Calculated properties

[HSE06] As2NbSi2Zr (P4mm), neutral V_Nb center, 24-atom simulation cell: N(E) within ~0.4 eV of EF = 0.256 states/eV per atom
[r2SCAN] Ag4Cu3 (R-3m), neutral Cu vacancy (next to 12 Cu), 28-atom cell, Ag-rich: defect formation enthalpy ΔHf = 1.39 eV
[LDA] CuF6Sb (Fm-3m): N(E) within ~0.4 eV of EF = 0.389 states/eV per atom, spin polarization near EF = -18.54 %, largest atomic spin magnetic moment = 0.116 μB
[r2SCAN] Al3Ge2PtY3 (P-62m), (10-10) surface plane, t_film = 12.0 Å: N(E) within ~0.2 eV of EF = 0.215 states/eV per atom
[LDA] Br3HgRb (C2/m), (001) surface plane, t_film = 5.1 Å (remark: doubtful: it includes the strain energy of another functional's geometry): surface formation energy = 0.11 J/m2
[r2SCAN+D3(BJ)-ATM] Ti8In (I4/mmm), (100) surface, 4.4 Å film (remark: doubtful: it includes the strain energy of another functional's geometry): surface formation energy = 2.41 J/m2
[LDA] HfZr2N (R-3m) (remark: doubtful: it includes the strain energy of another functional's geometry): ΔEf = -1.05 eV/atom
[HISS] S2Sc5 (C2/c), (001) surface plane, t_film = 12.4 Å: E_vac − EF = 3.38 eV
[r2SCAN] Sn7SiGe8 (P1), neutral Si-on-Sn antisite (site 1 of 7), 32-atom cell, from the pure elements: defect formation enthalpy ΔHf = 0.36 eV
[r2SCAN] Co2FeGa (Fm-3m), Ir_Ga center, substituted fraction x = 1/8: N(E) within ~0.4 eV of EF = 0.355 states/eV per atom, spin polarization near EF = -3.44 %, total magnetization of the cell = 46.02 μB, largest atomic spin magnetic moment = 3.031 μB
[mBEEF] BiF6Mo (R-3), Pb_Bi center, substituted fraction x = 1/4: total magnetization of the cell = 11 μB, largest atomic spin magnetic moment = 2.613 μB
[LDA] LaScZn2 (P4/mmm), neutral Zn_i center, 32-atom simulation cell: N(E) within ~0.4 eV of EF = 0.819 states/eV per atom
[EAM (force field)] Pt2Au (I4/mmm), (100) surface, 8.4 Å film: surface formation energy = 1.17 J/m2
[MACE-MPA-0 (machine-learned potential)] Ge6Na (Cmcm): bulk modulus K = 52 GPa
[r2SCAN] Ga3Sr2 (Fdd2), (100) surface plane, t_film = 7.8 Å: E_vac − EF = 2.53 eV
[mBEEF] CaTa3O8 (Cm): calculated energy gap = 0.00 eV
[DD-r2SCANH] BaHgS4Sn (Ama2): calculated largest spacing between adjacent energy levels near the Fermi level = 3.493 eV, calculated energy gap between occupied and unoccupied states = 3.493 eV; vs lab value: band gap 2.77 eV (powder)
[r2SCAN+rVV10] CdCu2GeSe2Te2 (C2), Pb_Ge center, substituted fraction x = 1/4: substitution energy = 0.27 eV
[r2SCAN+SOC] D022 TaAl3 (I4/mmm), In substituting for Al (site 2 of 2), 1 in 27: N(E) within ~0.4 eV of EF = 0.167 states/eV per atom
[LDA] BrF6Rb (R-3m), (11-20) surface plane, t_film = 3.9 Å: electron affinity (EA) = 4.37 eV
[PBEsol] AlGa5Sb6 (Pmm2), neutral O_i center, 24-atom host supercell, chemical potentials taken from the elemental phases: defect formation enthalpy ΔHf = -2.07 eV
[HSE03] ScAu (Pm-3m), Cd substituting for Sc, 1 in 16: N(E) within ~0.4 eV of EF = 0.534 states/eV per atom
[PBEsol] Fe6CoGe (P4/mmm), Ir substituting for Co, 1 in 4: substitution energy = 0.12 eV
[r2SCAN] GaNiV (P-6m2), (11-20) surface plane, t_film = 8.1 Å: E_vac − EF = 4.78 eV